Lu2ZnS4 (Fd-3m) by PBEsol+D3(BJ) → elastic constant C44 36.05 GPa, Hill-averaged Poisson ratio 0.341, polycrystalline P-wave velocity 4.356 km s⁻¹, polycrystalline shear wave velocity 2.139 km s⁻¹, Debye temperature (elastic) 257.4 K
MgZnSiO4 (I2_12_12_1), +4.5% shear strain between [010] and [100] by rigid-ion Morse (force field) → strain energy per atom 4.911 meV per atom, shearing stress 3.046 GPa
SnSi5C6 (P3m1) by PET-OMat-S (machine-learned potential) → Hill-averaged shear modulus G_H 150.7 GPa, Hill-averaged Young's modulus 354.7 GPa, elastic constant C11 394.0 GPa, elastic constant C12 85.44 GPa, elastic constant C13 54.50 GPa, elastic constant C33 471.0 GPa
MgSiN2 (P3m1) by DFT-PBE → density 3.011 g/cm3, mean distance to the closest neighbouring atom 1.793 Å, a 3.108 Å, c-axis length 5.299 Å, mean Mg-site bond distance (CN = 4) 2.017 Å; vs measured: MgSiN2 (Pna21): density 3.12 g/cm³ (X-ray density, X-ray powder diffraction)
TiTaNbCo9 (P4mm), +1.6% biaxial strain in the (100) plane by DFT-PBE → c-axis length 10.99 Å, density 9.844 g/cm3, mean distance to the closest neighbouring atom 2.544 Å, minimum distance from Ta to its nearest neighbors 2.557 Å, maximum distance from Ta to its first-shell neighbors 2.616 Å, perpendicular strain ε_⊥ along the (100) normal -1.525 %
TaTi3Si4 (Pmmm), -0.8% uniaxial strain along [100] by DFT-PBEsol → average volume per atom 14 A^3/atom
Al5N4As (I-4) by DFT-PBEsol → average volume per atom 12 A^3/atom
Lu2ScAlO6 (R-3), +2.25% shear strain between [1-100] and [0001] by DFT-PBEsol → mean distance to the closest neighbouring atom 1.977 Å, minimum distance from O to its nearest neighbors 1.892 Å, maximum distance from O to its first-shell neighbors 2.402 Å
CdF2, sheet by DFT (LDA) → theoretical minimum direct band gap 3.747 eV
YNi2Si2 (I4/mmm), -2% uniaxial strain along [001] by PET-OMat-S (machine-learned potential) → strain energy per atom 3.140 meV per atom, uniaxial tensile stress (negative in compression) -3.378 GPa
YAlS3 (Imma) by DFT-PBEsol → direction-averaged hole mass m_h (harmonic mean) 0.592 m₀
Gd2CuO4 (I4/mmm) by DFT-PBEsol (remark: doubtful) → DOS near E_F (about ±0.2 eV) 0.111 states/eV per atom, spin polarization ratio near the Fermi energy 14.44 %
PdPtGeSi (Pm) by MACE-MPA-0 (machine-learned potential) (remark: without LO-TO splitting) → highest-frequency Γ mode without LO–TO splitting 332 1/cm
CdFeO2 (P4/mmm) by DFT-PBEsol → polycrystalline P-wave velocity 5.542 km s⁻¹, polycrystalline shear wave velocity 2.428 km s⁻¹, Debye temperature (elastic) 360.8 K
HfO2 (Pca2_1), +1.6% biaxial strain in the (010) plane by PET-OMat-S (machine-learned potential) → strain energy per atom 6.404 meV per atom, direction-averaged in-plane stress σ_ip (positive for tension) 5.330 GPa
chalcopyrite AgAlSe2 by PBE0@PBE → theoretical minimum direct band gap 2.788 eV; vs measured: band gap 2.55 eV (chalcopyrite)
Mo2S3Se (R3m) by DFT (LDA) (remark: doubtful: it includes the strain energy of another functional's geometry) → ΔH_f -1.1 eV per atom
MgZnO2 (P3m1), +3% biaxial strain in the (0001) plane by DFT (LDA) → perpendicular strain ε_⊥ along the (0001) normal -4.767 %
delta′-NbN (P63/mmc) by vdW-DF-cx → DOS near E_F (about ±0.2 eV) 0.202 states/eV per atom, average band velocity magnitude at E_F 4.587 10⁵ m/s
KC (Immm) by DFT-PBEsol → Hill-averaged shear modulus G_H 7.61 GPa, Hill-averaged Young's modulus 20.44 GPa, energy relative to the I41/acd phase 1.620 meV per atom, Hill-averaged Poisson ratio 0.343, polycrystalline P-wave velocity 4.349 km s⁻¹
Ta3Al3C5 (P63/mmc), at 10 GPa by DFT-PBEsol → volumetric strain -3.724 %
Au2BrF (I4_1md) by SevenNet-0+D3(BJ) (machine-learned potential) (remark: doubtful: it relaxed to a cell whose proportions differ from the given one's by over 8%) → B_0 30 GPa
Ti2SO (Imm2) by MACE-MPA-0 (machine-learned potential) → average volume per atom 14 A^3/atom
CaCdBr4 (P2/m), -1.5% uniaxial strain along [001] by HSE06@PBE → theoretical E_gap 4.1 eV
Zr3NbC4 (R-3m), -0.5% biaxial strain in the (0001) plane by DFT-PBE → a 3.270 Å, c-axis length 32.34 Å, density 6.898 g/cm3, mean distance to the closest neighbouring atom 2.306 Å, minimum distance from Nb to its nearest neighbors 2.269 Å, maximum distance from Nb to its first-shell neighbors 2.269 Å
HfS3 (P2_1/m) by PBE+D3(BJ) → density 5.746 g/cm3, mean distance to the closest neighbouring atom 2.333 Å, a 5.045 Å, unit-cell edge length b 3.573 Å, c-axis length 8.876 Å, angle β between the conventional lattice vectors a and c 97.12 deg; vs measured: density 5.7 g/cm³, a = 5.114, b = 3.608, c = 8.974 Å (monoclinic ZrSe3-type, powder XRD, on the paper's own axes)
AgCu2Sn (Pm), +1.6% uniaxial strain along [010] by DFT-r2SCAN → average volume per atom 16 A^3/atom
Sr2HfZrO6 (P4/mmm) by PW91 → ΔH_f -3.4 eV per atom
SbGaSe2Te, ultrathin sheet by PW91 (remark: doubtful) → VBM depth below vacuum 4.6 eV
NbWS4 (P-6m2) by optB88-vdW → DOS near E_F (about ±0.2 eV) 0.444 states/eV per atom
Li8SnO6 (P6_3cm) by DFT (LDA) → theoretical E_gap 2.5 eV
Ni2Co3AgAl6 (P-3m1) by PET-OMat-S (machine-learned potential) → average volume per atom 13 A^3/atom